Simulation summary

Mg4PtPdGe2 (P-6m2) was studied in r²SCAN, where its a equals 4.383 angstrom, its lattice constant c equals 8.514 angstrom, its ρ_calc equals 6.377 g/cc and its nearest-neighbor distance averaged over all atoms equals 2.680 angstrom. Within r2SCAN+D3(BJ), ordered Ga0.5Al0.5Te0.5S0.5 (P3m1) (biaxially strained by -1.6% in the (0001) plane) is found to have an a of 3.774 angstrom, a lattice constant c of 8.235 angstrom, a ρ_calc of 4.191 g/cc, a nearest-neighbor distance averaged over all atoms of 2.444 angstrom, a smallest first-neighbour distance of sulfur of 2.364 angstrom and a maximum first-shell S–neighbour separation r_max of 2.364 angstrom. MgIn2HfO6 (R3) was studied in HSE06, where its a equals 5.384 angstrom, its lattice constant c equals 14.42 angstrom, its ρ_calc equals 7.272 g/cc, its nearest-neighbor distance averaged over all atoms equals 2.068 angstrom, its smallest first-neighbour distance of magnesium equals 2.071 angstrom and its maximum first-shell Mg–neighbour separation r_max equals 2.205 angstrom. Zr5AlC2 (P-6m2) was studied in r²SCAN, where its a equals 3.304 angstrom, its lattice constant c equals 15.32 angstrom, its ρ_calc equals 5.814 g/cc and its nearest-neighbor distance averaged over all atoms equals 2.515 angstrom. ordered ZnSi0.5Ge0.5Se3 (R3) was studied in r2SCAN+D3(BJ), where its a equals 6.364 angstrom, its lattice constant c equals 18.68 angstrom, its ρ_calc equals 5.361 g/cc, its nearest-neighbor distance averaged over all atoms equals 2.397 angstrom, its smallest first-neighbour distance of silicon equals 2.468 angstrom and its maximum first-shell Si–neighbour separation r_max equals 2.476 angstrom. LaInSi2 (P-3m1) was studied in r²SCAN, where its a equals 4.317 angstrom, its lattice constant c equals 11.78 angstrom, its ρ_calc equals 5.412 g/cc, its nearest-neighbor distance averaged over all atoms equals 2.728 angstrom, its smallest first-neighbour distance of silicon equals 2.497 angstrom and its maximum first-shell Si–neighbour separation r_max equals 3.188 angstrom. Within r2SCAN+D3(BJ), N2SeS2O2 (C2/c) (at 2 GPa) is found to have an a of 15.90 angstrom, a b-axis length of 4.306 angstrom, a lattice constant c of 6.560 angstrom, a ρ_calc of 3.041 g/cc, a nearest-neighbor distance averaged over all atoms of 1.536 angstrom and a smallest first-neighbour distance of selenium of 1.809 angstrom. Within r²SCAN, HgGa4P4Se (R3m) is found to have an a of 3.904 angstrom, a lattice constant c of 49.28 angstrom, a ρ_calc of 5.227 g/cc and a nearest-neighbor distance averaged over all atoms of 2.380 angstrom. As measured, Cs2TiBr6 (Fm-3m) has a = 10.57 Å (K2PtCl6 type, X-ray powder diffraction). vacancy-ordered double perovskite cesium titanium bromide was studied in HSE06, where its a equals 10.96 angstrom, its ρ_calc equals 4.003 g/cc and its nearest-neighbor distance averaged over all atoms equals 2.814 angstrom. ordered Ba0.8Ca0.2Se (R-3m) was studied in PBEsol, where its a equals 4.533 angstrom, its lattice constant c equals 55.65 angstrom, its ρ_calc equals 4.951 g/cc, its nearest-neighbor distance averaged over all atoms equals 3.190 angstrom, its smallest first-neighbour distance of selenium equals 3.049 angstrom and its maximum first-shell Se–neighbour separation r_max equals 3.251 angstrom. In the lab, unstrained AgGaSe2 (I-42d) shows a = 5.97, c = 10.88 Å (powder XRD). In the lab, unstrained AgGaSe2 (chalcopyrite, I-42d) shows a density of 5.84 g/cm³ (X-ray). Within HSE06, chalcopyrite silver gallium selenide (I-42d) (uniaxial strain ∥ [110]: +1.6%) is found to have an a of 6.077 angstrom, a lattice constant c of 10.94 angstrom, a ρ_calc of 5.518 g/cc, a nearest-neighbor distance averaged over all atoms of 2.487 angstrom, a smallest first-neighbour distance of selenium of 2.426 angstrom and a maximum first-shell Se–neighbour separation r_max of 2.684 angstrom. Within HSE06, BaSr2CaSe4 (P2/m) (-2% uniaxial strain along [100]) is found to have an a of 7.552 angstrom, a b-axis length of 4.471 angstrom, a lattice constant c of 7.757 angstrom, a ρ_calc of 4.492 g/cc, a nearest-neighbor distance averaged over all atoms of 3.094 angstrom and a smallest first-neighbour distance of strontium of 3.065 angstrom. Rh2Ni3 (Immm) (biaxially strained by -0.5% in the (100) plane) was studied in r²SCAN, where its a equals 2.616 angstrom, its b-axis length equals 3.587 angstrom, its lattice constant c equals 12.80 angstrom, its ρ_calc equals 10.55 g/cc, its nearest-neighbor distance averaged over all atoms equals 2.525 angstrom and its smallest first-neighbour distance of nickel equals 2.514 angstrom. TiTa3Si2 (Fmm2) was studied in r²SCAN, where its a equals 5.018 angstrom, its b-axis length equals 8.726 angstrom, its lattice constant c equals 8.677 angstrom, its ρ_calc equals 11.31 g/cc, its nearest-neighbor distance averaged over all atoms equals 2.586 angstrom and its average nearest-neighbor distance around Ti (CN = 15) equals 3.003 angstrom. Within r²SCAN, W2MoGeC4 (P3m1) (+0.5% biaxial strain in the (11-20) plane) is found to have an a of 3.182 angstrom, a lattice constant c of 11.59 angstrom, a ρ_calc of 9.600 g/cc, a nearest-neighbor distance averaged over all atoms of 1.993 angstrom, a smallest first-neighbour distance of carbon of 1.944 angstrom and a maximum first-shell C–neighbour separation r_max of 2.099 angstrom. Within r²SCAN, ordered Ge0.625Si0.375 (Pm) (biaxially strained by +3.6% in the (001) plane) is found to have an a of 6.721 angstrom, a b-axis length of 4.071 angstrom, a lattice constant c of 6.710 angstrom, a ρ_calc of 4.046 g/cc, a nearest-neighbor distance averaged over all atoms of 2.423 angstrom and a smallest first-neighbour distance of silicon of 2.400 angstrom. Within r²SCAN, Na3GaI4 (I4/mmm) is found to have an a of 6.499 angstrom, a lattice constant c of 13.02 angstrom, a ρ_calc of 3.903 g/cc, a nearest-neighbor distance averaged over all atoms of 3.232 angstrom and an average nearest-neighbor distance around Na (CN = 6) of 3.246 angstrom. TaMo4 (I4/mmm) was studied in r²SCAN, where its a equals 3.175 angstrom, its lattice constant c equals 15.94 angstrom, its ρ_calc equals 11.67 g/cc, its nearest-neighbor distance averaged over all atoms equals 2.729 angstrom and its average nearest-neighbor distance around Ta (CN = 8) equals 2.787 angstrom. Within r²SCAN, Si4GeC3 (P-43m) is found to have an a of 4.661 angstrom, a ρ_calc of 3.625 g/cc, a nearest-neighbor distance averaged over all atoms of 1.995 angstrom, a smallest first-neighbour distance of carbon of 1.966 angstrom and a maximum first-shell C–neighbour separation r_max of 1.966 angstrom. In the lab, MoIr (Pmma) shows a = 4.429, b = 2.752, c = 4.804 Å (polycrystal, X-ray powder diffraction, on the paper's own axes). B19 MoIr (biaxially strained by +2% in the (001) plane) was studied in PBEsol, where its a equals 4.497 angstrom, its b-axis length equals 2.800 angstrom, its lattice constant c equals 4.739 angstrom, its ρ_calc equals 16.04 g/cc, its nearest-neighbor distance averaged over all atoms equals 2.739 angstrom and its smallest first-neighbour distance of iridium equals 2.739 angstrom. Within r²SCAN, ordered Sc0.5Al0.5N (P3m1) (under 7.5 GPa) is found to have an a of 3.290 angstrom, a lattice constant c of 5.074 angstrom, a ρ_calc of 3.490 g/cc, a nearest-neighbor distance averaged over all atoms of 1.916 angstrom, a smallest first-neighbour distance of aluminum of 1.854 angstrom and a maximum first-shell Al–neighbour separation r_max of 1.955 angstrom. TiAg3 (P63/mmc) (+2% biaxial strain in the (0001) plane) was studied in PBEsol, where its a equals 5.889 angstrom, its lattice constant c equals 4.546 angstrom, its ρ_calc equals 9.036 g/cc, its nearest-neighbor distance averaged over all atoms equals 2.831 angstrom, its smallest first-neighbour distance of silver equals 2.831 angstrom and its maximum first-shell Ag–neighbour separation r_max equals 2.967 angstrom. Experimentally, CdSnO3 (R-3) has a = 5.453, c = 14.96 Å. Experimentally, CdSnO3 (perovskite type, Pnma) has a density of 7.615 g/cm³ (X-ray cell volume). Within r²SCAN, rhombohedral cadmium metastannate is found to have an a of 5.476 angstrom, a lattice constant c of 15.02 angstrom, a ρ_calc of 7.129 g/cc, a nearest-neighbor distance averaged over all atoms of 2.087 angstrom, a smallest first-neighbour distance of cadmium of 2.229 angstrom and a maximum first-shell Cd–neighbour separation r_max of 2.463 angstrom. Measurements on unstrained ZnSnP2 (chalcopyrite, I-42d) find a = 5.65, c = 11.3 Å (298 K) and a density of 4.52 g/cm³ (298 K, X-ray). Within PBEsol, chalcopyrite zinc tin phosphide (biaxially strained by +1% in the (001) plane) is found to have an a of 5.680 angstrom, a lattice constant c of 11.17 angstrom, a ρ_calc of 4.535 g/cc, a nearest-neighbor distance averaged over all atoms of 2.410 angstrom, a smallest first-neighbour distance of tin of 2.524 angstrom and a maximum first-shell Sn–neighbour separation r_max of 2.524 angstrom. Li2AlIrO4 (P2/m) (biaxially strained by -1% in the (100) plane) was studied in r²SCAN, where its a equals 5.035 angstrom, its b-axis length equals 2.903 angstrom, its lattice constant c equals 5.114 angstrom, its ρ_calc equals 7.007 g/cc, its nearest-neighbor distance averaged over all atoms equals 1.981 angstrom and its smallest first-neighbour distance of oxygen equals 1.880 angstrom. Within HSE06, Mg2TeO5 (Cmcm) is found to have an a of 3.856 angstrom, a b-axis length of 10.18 angstrom, a lattice constant c of 9.898 angstrom, a ρ_calc of 4.382 g/cc, a nearest-neighbor distance averaged over all atoms of 1.920 angstrom and an average nearest-neighbor distance around Te (CN = 6) of 1.918 angstrom. In the lab, Ni5Al3 (Cmmm) shows a density of 6.7 g/cm³. Ni5Al3 (Cmmm) was studied in r²SCAN, where its a equals 6.589 angstrom, its b-axis length equals 7.391 angstrom, its lattice constant c equals 3.725 angstrom, its ρ_calc equals 6.854 g/cc, its nearest-neighbor distance averaged over all atoms equals 2.430 angstrom and its smallest first-neighbour distance of nickel equals 2.376 angstrom. In the lab, Ba2MgN6C6O6 (R-3) shows a = 6.979, c = 16.976 Å (153 K, diffraction). Ba2MgN6C6O6 (R-3) was studied in HSE06, where its a equals 6.972 angstrom, its lattice constant c equals 17.27 angstrom, its ρ_calc equals 3.776 g/cc and its nearest-neighbor distance averaged over all atoms equals 1.487 angstrom. Within PBEsol, ordered Sn0.75Ge0.25Se (Cm) is found to have an a of 15.82 angstrom, a b-axis length of 3.830 angstrom, a lattice constant c of 11.23 angstrom, a ρ_calc of 5.080 g/cc, a nearest-neighbor distance averaged over all atoms of 2.658 angstrom and a cell angle beta (conventional cell) of 134.4 °. Within HSE06, ordered Cs0.25K0.75Cl (Cmmm) (biaxially strained by +4.5% in the (010) plane) is found to have an a of 9.686 angstrom, a b-axis length of 12.89 angstrom, a lattice constant c of 4.817 angstrom, a ρ_calc of 2.165 g/cc, a nearest-neighbor distance averaged over all atoms of 3.192 angstrom and a smallest first-neighbour distance of chlorine of 3.097 angstrom. In experiments on SiC (15R, R3m) at ambient pressure, a = 3.073 Å and the density is 3.21 g/cm³. 15R-silicon carbide (under 20 GPa) was studied in r²SCAN, where its a equals 3.002 angstrom, its lattice constant c equals 36.82 angstrom, its ρ_calc equals 3.476 g/cc, its nearest-neighbor distance averaged over all atoms equals 1.838 angstrom, its smallest first-neighbour distance of silicon equals 1.837 angstrom and its maximum first-shell Si–neighbour separation r_max equals 1.846 angstrom. Within PBEsol, PdPtIn2 (Immm) is found to have an a of 4.594 angstrom, a b-axis length of 4.605 angstrom, a lattice constant c of 6.526 angstrom, a ρ_calc of 12.78 g/cc, a nearest-neighbor distance averaged over all atoms of 2.817 angstrom and an average nearest-neighbor distance around Pt (CN = 8) of 2.820 angstrom.